First-principles data

Compound & Space group & System & Functional & Remark & Result & measured \\
\hline
Pt2Si3 & P63/mmc & (0001) surface, 18.2 Å film & GGA-PBE & - & density of states within about 0.2 eV of the Fermi level 0.317 states/eV per atom & - \\
B2CTe & P3m1, no. 156 & - & MS2 & - & density of states within about 0.2 eV of the Fermi level 0.237 states/eV per atom; mean Fermi velocity 6.299 10⁵ m/s & - \\
zinc-blende GaP(110) & - & 9.7 Å film & PBE0@PBE & - & computed band gap 2.33 eV & bulk GaP (zincblende, F-43m): band gap = 2.25 eV (300 K) \\
alpha-quartz GeO2(0001) & P3_121, no. 152 & 7.7 Å film & r²SCAN & - & electron affinity 5.61 eV & - \\
MgZn3CdO5 & Cm, no. 8 & - & GGA-PBEsol & - & hole mass (harmonic mean over directions) 0.453 m_e; energy of mixing from MgZn4O5 and MgCd4O5 in the Cm structure 7.637 meV/atom & - \\
hcp Cd(0001) & P6_3/mmc, no. 194 & 10.6 Å film & RPBE & - & work function 3.57 eV & Cd (P63/mmc): work function = 4.11 eV (photoelectric) \\
TaVN2 & P-6m2, no. 187 & - & GGA-PBEsol & - & lattice constant a 2.837 Å; lattice constant c 5.490 Å; density 11.28 g/cm³; mean distance to the nearest neighbour 2.112 Å; shortest distance between two atoms 2.086 Å & - \\
GeSb2Se2Te2 & R3m, no. 160 & - & rev-vdW-DF2 & - & volume 28.5 Å³ per atom & - \\
BaCdSnH2 & P3m1, no. 156 & - & PBE+D3 & - & density of states within about 0.4 eV of the Fermi level 0.050 states/eV per atom & - \\
LaBO3 & - & slab model of the (010) surface, about 8 Å thick, with S for the outermost O & GGA-PBEsol & - & electron affinity 3.40 eV & - \\
Hf4S4TeSe3 & - & two-dimensional structure & GGA-PBEsol & - & highest zone-centre vibration of the computed cell 303.5 cm⁻¹ & - \\
SnGeS2Te2 & - & two-dimensional structure & revPBE+D3 & doubtful & work function 5.03 eV & - \\
HfZrSe4 & R-3m & (11-20) surface, 7.5 Å film & MACE-MPA-0 (machine-learned potential) & - & surface energy 0.38 J/m² & - \\
SnSb2Se2Te2 & R3m, no. 160 & - & r2SCAN+rVV10 & - & formation energy -0.22 eV per atom & - \\
Tl4HF3 & - & sheet & HSE03 & doubtful: it includes the strain energy of another functional's geometry & energy of mixing from TlF and TlH as such sheets 2.251 meV/atom & - \\
BiSbTe3 & - & neutral antimony-site vacancy (VSb) in a sheet, 20-atom cell & LDA & - & height between the outermost atoms 7.402 Å; mean outward shift of the defect site's first shell of neighbours -0.472 Å; largest shift of a host atom 2.444 Å & - \\
AlBN2 & P3m1, no. 156 & neutral boron-site vacancy (VB) (site 2 of 2), under -2% of biaxial strain in the (0001) plane (on the ordered crystal's own axes), 32-atom cell, from the pure elements & GGA-PBEsol & - & formation energy 7.06 eV & - \\
TiAl & P-6m2 & (11-20) surface, 10.1 Å film & GGA-PBE & - & surface energy 1.47 J/m² & - \\
ordered Ge0.5Sn0.5C(11-20) & R3m, no. 160 & 5.1 Å film & PET-OMat-S (machine-learned potential) & - & surface energy 0.72 J/m² & - \\
VSSe & P6_3mc, no. 186 & - & PBE+D3(BJ) & - & volume 17.6 Å³ per atom & - \\
Hf2CN & P4/mmm, no. 123 & - & WC & - & volume 11.9 Å³ per atom & - \\
L10 NiFe(101) & - & 8.2 Å film & GGA-PBE & - & work function 4.87 eV & - \\
In & I4/mmm & - & PET-OMAD-S (machine-learned potential) & - & volume 25.8 Å³ per atom & volume = 26.14 Å³/atom (diffraction) \\
Mg2Zn2SiGeO8 & Imm2, no. 44 & - & SevenNet-l3i5 (machine-learned potential) & - & bulk modulus 171 GPa & - \\